{"formula": "β-Y2Si2O7", "case": "ε_biax = +0.8% in the (100) plane", "xc": "GGA-PBE", "a-axis lattice constant [Å]": 6.879, "b [Å]": 9.136, "c lattice constant [Å]": 4.820, "crystallographic density D_x [g cm⁻³]": 3.884, "average nearest-neighbour interatomic distance [Å]": 1.760, "smallest first-neighbour distance of yttrium [Å]": 2.262, "expt.": "Y2Si2O7 (C2/m): a = 6.9, b = 8.98, c = 4.72 Å (on the paper's own axes); unstrained Y2Si2O7 (keiviite, monoclinic, thortveitite group, C2/m): density = 4.05 g/cm³"}
{"formula": "YMn2O4", "sg": "#15", "case": "ε_biax = +2% in the (001) plane", "xc": "GGA-PBE", "remark": "not the ground state", "a-axis lattice constant [Å]": 9.087, "b [Å]": 8.886, "c lattice constant [Å]": 6.338, "crystallographic density D_x [g cm⁻³]": 4.668, "average nearest-neighbour interatomic distance [Å]": 2.039, "smallest first-neighbour distance of yttrium [Å]": 2.257}
{"formula": "ordered Zr0.5Ti0.5O2", "sg": "#65", "case": "+0.75% axial strain in the [010] direction", "xc": "GGA-PBEsol", "a-axis lattice constant [Å]": 6.646, "b [Å]": 6.757, "c lattice constant [Å]": 3.101, "crystallographic density D_x [g cm⁻³]": 4.844, "average nearest-neighbour interatomic distance [Å]": 1.988, "smallest first-neighbour distance of titanium [Å]": 1.955, "expt.": "unstrained Zr0.5Ti0.5O2 (orthorhombic, Pbcn): density = 5.15 g/cm³ (theoretical density from unit cell)"}
{"formula": "Zr2CN", "sg": "R-3m", "case": "+1.5% biaxial strain in the (0001) plane", "xc": "GGA-PBE", "a-axis lattice constant [Å]": 3.341, "c lattice constant [Å]": 16.00, "crystallographic density D_x [g cm⁻³]": 6.715, "average nearest-neighbour interatomic distance [Å]": 2.341, "smallest first-neighbour distance of zirconium [Å]": 2.338, "longest center-to-vertex distance in the Zr coordination polyhedron [Å]": 2.352}
{"formula": "TaCr2", "sg": "P63/mmc", "case": "+2.4% biaxial strain in the (11-20) plane", "xc": "GGA-PBE", "a-axis lattice constant [Å]": 4.951, "c lattice constant [Å]": 8.237, "crystallographic density D_x [g cm⁻³]": 11.09, "average nearest-neighbour interatomic distance [Å]": 2.547, "smallest first-neighbour distance of tantalum [Å]": 2.829, "longest center-to-vertex distance in the Ta coordination polyhedron [Å]": 3.120, "expt.": "unstrained TaCr2 (C14, P63/mmc): density = 11.2 g/cm³; unstrained TaCr2 (C14, P63/mmc): a = 4.925, c = 8.062 Å"}
{"formula": "ordered Cd0.5Zn0.5Se", "sg": "#156", "case": "-1% axial strain in the [1-100] direction", "xc": "GGA-PBEsol", "a-axis lattice constant [Å]": 4.102, "c lattice constant [Å]": 6.851, "crystallographic density D_x [g cm⁻³]": 5.543, "average nearest-neighbour interatomic distance [Å]": 2.489, "smallest first-neighbour distance of cadmium [Å]": 2.596, "longest center-to-vertex distance in the Cd coordination polyhedron [Å]": 2.625}
{"formula": "Li2PtC2", "sg": "#164", "xc": "r²SCAN", "a-axis lattice constant [Å]": 3.844, "c lattice constant [Å]": 5.186, "crystallographic density D_x [g cm⁻³]": 5.831, "average nearest-neighbour interatomic distance [Å]": 1.805, "smallest first-neighbour distance of carbon [Å]": 1.262, "longest center-to-vertex distance in the C coordination polyhedron [Å]": 1.262}
{"formula": "K4ZnAs2", "sg": "#166", "xc": "GGA-PBEsol", "a-axis lattice constant [Å]": 5.688, "c lattice constant [Å]": 26.71, "crystallographic density D_x [g cm⁻³]": 2.474, "average nearest-neighbour interatomic distance [Å]": 2.896, "expt.": "a = 5.753, c = 26.866 Å (293 K, diffraction)"}